Computed values

When a sheet of Hf3Se2 (I4/mmm) (2 layers) is calculated with r2SCAN+D3(BJ), the cleaving energy is 0.63 J m⁻². We ran r2SCAN on a neutral Zr antisite on the Bi site in Hf3Zr3AlBi2 (P-62m) (27-atom simulation cell, with respect to the elemental phases) and found that its formation energy E_f is 3.36 eV. We ran r2SCAN on Mn5B3 (Fmmm) and found that its length of lattice vector a is 7.598 angstrom, its lattice parameter b is 7.598 angstrom and its c is 10.11 angstrom. When CoAl6Si2 (P-62m) is calculated with HSE06, the elastic tensor component C33 is 200.5 GPa, the elastic tensor component C44 is 68.61 GPa and the polycrystalline Poisson's ratio ν (Hill average) is 0.212. When BaPdO3 (P6_3mc) is calculated with SevenNet-l3i5 (machine-learned potential), the average volume per atom is 15.7 A^3/atom. When a HfTi3Cu2(1 1 0) slab (P4mm) (8.4 Å thin film) is calculated with PBEsol, the density of states N(E) averaged over approximately EF ± 0.2 eV is 1.371 states/eV per atom. When a RaAg2SiSe4(0 0 1) slab (I222) (4.2 Å thin film) is calculated with PBEsol, the ionisation energy is 5.40 eV. When Hf4N (Cmmm) is calculated with optB86b-vdW (remark: doubtful: it includes the strain energy of another functional's geometry), the formation enthalpy is -0.81 eV/atom. We ran r2SCAN+D3(BJ) on a two-dimensional crystal of InGeTe3 (P-31m) (1-layer-thick film) and found that its ionisation energy is 5.51 eV. When a BaAg2GeS4(1 0 0) slab (I222) (10.0 Å thin film) is calculated with PET-OMat-S (machine-learned potential), the γ_surf is 0.29 J m⁻². When a neutral Sn-site vacancy (site 2 of 4) in AuCu5Sn4Bi2 (P3m1) (36-atom simulation cell, with respect to the elemental phases) is calculated with PBEsol, the formation energy E_f is 1.40 eV. We ran rVV10 on a two-dimensional crystal of MoSn4S10 (C2/m) (1-layer-thick film) (remark: doubtful: the cells may differ in a second way, such as a distortion that only some of them made, so their differences needn't come from the stated change) and found that its WF is 6.22 eV. When Y3C2 (R-3m) is calculated with AM05 (remark: doubtful: it includes the strain energy of another functional's geometry), the formation enthalpy is -0.32 eV/atom. We ran PBEsol on a LaRhAsF(1 0 1) slab (P4/nmm) (3.6 Å thin film) and found that its ionisation energy is 3.54 eV. We ran rVV10 on Mo-site Nb (site 2 of 2) in VMo2TaS8 (Pmm2) (on 1 of 4 sublattice sites) and found that its substitutional energy is -0.49 eV. We ran MEAM (force field) on Pt5Al (P4/mmm) and found that its G_VRH is 66.41 GPa, its aggregate Young's modulus Y (VRH) is 184.0 GPa, its elastic tensor component C11 is 355.4 GPa, its elastic tensor component C12 is 205.9 GPa, its elastic tensor component C13 is 237.8 GPa and its elastic tensor component C33 is 343.0 GPa. When the (110) surface of AgCuIn2Bi2 (F222) (4.8 Å film) is calculated with BEEF-vdW, the density of states N(E) averaged over approximately EF ± 0.2 eV is 0.251 states/eV per atom. When Lu-site Nb in fergusonite LuTaO4 (C2/c) (on 1 of 4 sublattice sites) is calculated with LAK, the M_tot per cell is 2 Bohr magnetons and the largest local spin magnetic moment μ_spin is 1.506 Bohr magnetons. We ran HSE03 on Fe-site Mn in calcite-type FeBO3 (on 1 of 8 sublattice sites) (remark: doubtful) and found that its calculated width of the largest electronic gap close to EF is 1.372 eV. We ran HSE06 on a Sr3SSe2(0 1 0) slab (Immm) (9.2 Å thin film) and found that its γ_surf is 0.37 J m⁻². We ran LDA on Y2Ni6B (Fm-3m) (remark: doubtful: it includes the strain energy of another functional's geometry) and found that its formation enthalpy is -0.41 eV/atom. When NbS3-I is calculated with HSE06+D3(BJ), the calculated width of the largest electronic gap close to EF is 1.085 eV and the calculated ε(lowest unoccupied) − ε(highest occupied) is 1.085 eV. When NbS3 (P-1) is measured, the band gap is 1.0 eV (photoconduction edge). When S-site As in a sheet of TaS2 (on 1 of 24 sublattice sites) is calculated with HSE06 (remark: doubtful: the cells may differ in a second way, such as a distortion that only some of them made, so their differences needn't come from the stated change), the substitutional energy is 1.13 eV. When a neutral Ca-on-Ge antisite in CaGeO3 (C2/c) (40-atom cell) is calculated with HSE06 (remark: doubtful: two programs disagree under PBEsol), the M_tot per cell is 2 Bohr magnetons. When an Y2CrMnO6(0 1 0) slab (P2_1/c) (11.3 Å thin film) is calculated with r2SCAN+rVV10 (remark: not the ground state; doubtful: it includes the strain energy of another functional's geometry), the γ_surf is 1.59 J m⁻². We ran r2SCAN on Ta-site W in K3TaSe2Po2 (Fmm2) (on 1 of 4 sublattice sites) and found that its substitutional energy is 2.30 eV. We ran r2SCAN on Sr2RhNi3Sb4 (P-4m2) and found that its density of states N(E) averaged over approximately EF ± 0.4 eV is 0.596 states/eV per atom. When Na2AgAuPb2Se4 (P-1) is calculated with HSE06, the calculated density is 6.401 g/cm3, the mean NN distance is 2.647 angstrom, the length of lattice vector a is 4.970 angstrom, the lattice parameter b is 7.297 angstrom, the c is 7.880 angstrom and the average distance d_avg from Au to the 2 nearest atoms is 2.415 angstrom. When Ge substituting for Sn in NiAs-type PtSn (P63/mmc) (6.25% Ge) is calculated with v2-sregTM, the density of states N(E) averaged over approximately EF ± 0.4 eV is 0.356 states/eV per atom. When Ti-site Ba in CaTi2O4 (Cmcm) (on 1 of 12 sublattice sites) is calculated with PBEsol, the length of lattice vector a is 3.040 angstrom, the lattice parameter b is 9.846 angstrom, the c is 10.27 angstrom, the average bond length at the dopant site (6 nearest neighbors) is 2.478 angstrom and the lattice volume change on a per-atom basis is 4.625 %. When In substituting for Cd (site 5 of 6) in MgCd6Se3Te4 (R3m) (1 in 18) is calculated with r2SCAN+D4 (remark: doubtful: the moment doesn't fit the electron count, so bands are partly filled on this k-mesh), the M_tot per cell is 0.556 Bohr magnetons and the largest local spin magnetic moment μ_spin is 0.128 Bohr magnetons. We ran TM on Be-site In in bromellite (BeO) (on 1 of 18 sublattice sites) (remark: doubtful: the moment doesn't fit the electron count, so bands are partly filled on this k-mesh) and found that its M_tot per cell is 0.781 Bohr magnetons and its largest local spin magnetic moment μ_spin is 0.223 Bohr magnetons.